{"compound": "face-centered cubic Ru", "method": "PBE", "K0 [GPa]": 308, "measured": "Ru (P63/mmc): bulk modulus 321 GPa"}
{"compound": "monoclinic Ti2Nb5 (110) surface", "space_group": "C2/m", "system": "4.5 Å film", "method": "PBE", "WF [eV]": 4.1}
{"compound": "tetragonal SnSi5 (100) surface", "space_group": "I-4m2", "system": "4.0 Å film, hydrogen-capped", "method": "PBEsol", "nucleus-to-nucleus film thickness excluding hydrogen atoms [Å]": 2.146, "smallest separation between two non-hydrogen atoms [Å]": 2.335}
{"compound": "monoclinic Zr2HfSnTe8", "space_group": "P2/m", "system": "two-dimensional structure, 2 layers", "method": "PBE+D3(BJ)", "WF [eV]": 5.1}
{"compound": "Ge7Si3", "space_group": "Imm2", "method": "PBEsol", "lattice parameter along the a axis [Å]": 3.970, "b-axis length [Å]": 19.81, "unit-cell edge length c [Å]": 5.601}
{"compound": "monoclinic CoNi2Al3", "space_group": "P21/m", "method": "MEAM (force field)", "remark": "doubtful: it relaxed to a cell whose proportions differ from the given one's by over 8%; without LO-TO splitting", "ω_max(Γ) [cm-1]": 459}
{"compound": "orthorhombic ordered In0.5Al0.25Ga0.25P0.75As0.25", "space_group": "Amm2", "method": "HSEsol", "computed band gap [eV]": 1.5}
{"compound": "PtSnS", "space_group": "P213", "system": "(001) surface, 12.2 Å film", "method": "MACE-MPA-0+D3(BJ) (machine-learned potential)", "surface energy per unit area [J/m2]": 1.1}
{"compound": "orthorhombic ordered Si1.5Ge0.5C (100) surface", "space_group": "Imm2", "system": "6.4 Å film", "method": "PBEsol", "ionization potential [eV]": 5.1}
{"compound": "monoclinic Nb2S5 (100) surface", "space_group": "C2", "system": "7.8 Å film", "method": "PBE", "average distance from each atom to its closest neighbor [Å]": 2.281, "extent of the slab's atomic coordinates along the surface normal [Å]": 6.373, "shortest interatomic distance d_min [Å]": 2.144}
{"compound": "tetragonal BaPd2PAs", "space_group": "P4/mmm", "system": "neutral P vacancy, 30-atom cell, from the pure elements", "method": "PBE", "remark": "doubtful: it includes the strain energy of another functional's geometry", "formation enthalpy [eV]": 1.1}
{"compound": "rutile TiO2 (100) surface", "space_group": "P42/mnm", "system": "6.9 Å film", "method": "PBE", "computed band gap [eV]": 2.1, "measured": "bulk TiO2 (rutile, P42/mnm): band gap 3.03 eV"}
{"compound": "IrO2", "space_group": "P42/mnm", "system": "Sb substituting for Ir, 12.5% Sb", "method": "PBEsol", "N(E) within ~0.4 eV of EF [states/eV per atom]": 0.420}
{"compound": "Ba2In2O5", "space_group": "Ima2", "system": "neutral In vacancy (4-fold site), 36-atom cell", "method": "PBEsol", "mean outward displacement of first-shell atoms from the defect site [Å]": 0.465, "greatest distance moved by any host atom [Å]": 1.317}
{"compound": "cubic ordered Al0.75Ga0.25N", "space_group": "Pm-3m", "system": "Sn at the Ga position, 1 in 4", "method": "PBE", "remark": "doubtful", "net spin magnetic moment per cell [Bohr magnetons]": 0.326, "maximum atom-resolved spin moment [Bohr magnetons]": 0.049}
{"compound": "hexagonal La2O3", "space_group": "P-3m1", "system": "(0001) surface, 12.1 Å film", "method": "PBE", "ionization potential [eV]": 5.5}